Calculated properties

1. LuNi₂Si₂ (I4/mmm), -2% equibiaxial strain in (001): DFT-PBEsol (remark: without LO-TO splitting) maximum zone-center phonon frequency (no LO-TO splitting) 440 cm⁻¹
2. ordered Sn₀.₅Ge₀.₅O₂ (Cmmm), +2.25% shear deformation between [010] and [001]: rigid-ion Morse (force field) (remark: without LO-TO splitting) maximum zone-center phonon frequency (no LO-TO splitting) 918 cm⁻¹
3. GaAlPSb (Pmm2): DFT (LDA) (remark: without LO-TO splitting) maximum zone-center phonon frequency (no LO-TO splitting) 407 cm⁻¹
4. Cd2Be2ZnTe5 (R3m): SevenNet-0 (machine-learned potential) (remark: without LO-TO splitting) maximum zone-center phonon frequency (no LO-TO splitting) 429 cm⁻¹
5. LiAlSn₂O₆ (R3): SevenNet-l3i5 (machine-learned potential) (remark: without LO-TO splitting) maximum zone-center phonon frequency (no LO-TO splitting) 671 cm⁻¹
6. In3AlGa2P6 (P31m): PET-OMat-S (machine-learned potential) (remark: without LO-TO splitting) maximum zone-center phonon frequency (no LO-TO splitting) 400 cm⁻¹
7. Ge2SeTe (P4/mmm): DFT (LDA) (remark: without LO-TO splitting) maximum zone-center phonon frequency (no LO-TO splitting) 102 cm⁻¹
8. lithium gallium disulfide (LiGaS₂) (P3m1): DFT-PBEsol (remark: without LO-TO splitting) maximum zone-center phonon frequency (no LO-TO splitting) 472 cm⁻¹
9. delta-hafnium(III) nitride: DFT (LDA) (remark: without LO-TO splitting) maximum zone-center phonon frequency (no LO-TO splitting) 527 cm⁻¹
10. Ni₃GaBi (P6̄m2): MACE-MPA-0 (machine-learned potential) (remark: without LO-TO splitting) maximum zone-center phonon frequency (no LO-TO splitting) 236 cm⁻¹
11. Ga₄AsPSb₂ (Pm): PET-MAD-S 1.6 (machine-learned potential) (remark: without LO-TO splitting) maximum zone-center phonon frequency (no LO-TO splitting) 340 cm⁻¹
12. ZrTiO4 (I-4m2), +1.5% biaxial strain in the (001) plane: DFT-PBE (remark: without LO-TO splitting) maximum zone-center phonon frequency (no LO-TO splitting) 604 cm⁻¹; vs experiment: unstrained ZrTiO4 (alloy, Pbcn): highest zone-centre phonon 799 cm⁻¹ (Raman spectroscopy)
13. PbGeO₄ (Pmn2₁): SevenNet-0+D3(BJ) (machine-learned potential) (remark: without LO-TO splitting) maximum zone-center phonon frequency (no LO-TO splitting) 720 cm⁻¹
14. indium mononitride (InN), +3% equibiaxial strain in (0001): DFT-PBEsol (remark: without LO-TO splitting) maximum zone-center phonon frequency (no LO-TO splitting) 531 cm⁻¹; vs experiment: InN (F-43m): highest zone-centre phonon 457 cm⁻¹ (film, Raman scattering)
15. LiScS2 (R-3m), -2% biaxial strain in the (0001) plane: DFT-r2SCAN (remark: without LO-TO splitting) maximum zone-center phonon frequency (no LO-TO splitting) 386 cm⁻¹
16. VN (P63/mmc): DFT-r2SCAN (remark: without LO-TO splitting) maximum zone-center phonon frequency (no LO-TO splitting) 715 cm⁻¹
17. Sn₂ZrTiO₆ (Amm2): MACE-MPA-0 (machine-learned potential) (remark: without LO-TO splitting) maximum zone-center phonon frequency (no LO-TO splitting) 644 cm⁻¹
18. Cu₄InGa₃O₈ (C2/m): DFT (LDA) (remark: without LO-TO splitting) maximum zone-center phonon frequency (no LO-TO splitting) 764 cm⁻¹
19. ordered W₀.₅Mo₀.₅S₂, two-dimensional (2D) nanosheet, uniaxially strained in-plane by +6%, normal to a shortest lattice vector, remaining dimensions unchanged: GFN1-xTB (tight binding) (remark: without LO-TO splitting) maximum zone-center phonon frequency (no LO-TO splitting) 414 cm⁻¹
20. ordered Na₀.₆Li₀.₄Cl (C2/m): AM05 (remark: without LO-TO splitting) maximum zone-center phonon frequency (no LO-TO splitting) 288 cm⁻¹
21. ordered W₀.₇₅Mo₀.₂₅Si₂ (P2/m): PET-OMat-S (machine-learned potential) (remark: without LO-TO splitting) maximum zone-center phonon frequency (no LO-TO splitting) 429 cm⁻¹
22. zinc monoxide (ZnO) (P4₂/mnm): DFT-PBEsol (remark: without LO-TO splitting) maximum zone-center phonon frequency (no LO-TO splitting) 572 cm⁻¹; vs experiment: ZnO (P63mc): highest zone-centre phonon 552 cm⁻¹ (the silent B1 mode, at 10 K, by inelastic neutron scattering, on a single crystal)
23. LiSb₂ (Cmcm): DFT-PBEsol (remark: without LO-TO splitting) maximum zone-center phonon frequency (no LO-TO splitting) 306 cm⁻¹
24. ordered HgSe₀.₂₅Te₀.₇₅ (P3m1): Stillinger-Weber (force field) (remark: without LO-TO splitting) maximum zone-center phonon frequency (no LO-TO splitting) 202 cm⁻¹